First-principles data

[r2SCAN+D4] Bi2O2Se (C2/m, #12): ΔHf = -1.00 eV per atom [measured: Bi2O2Se (I4/mmm): formation enthalpy -437.7 kJ/mol (298 K, temperature dependence of measured decomposition pressure)]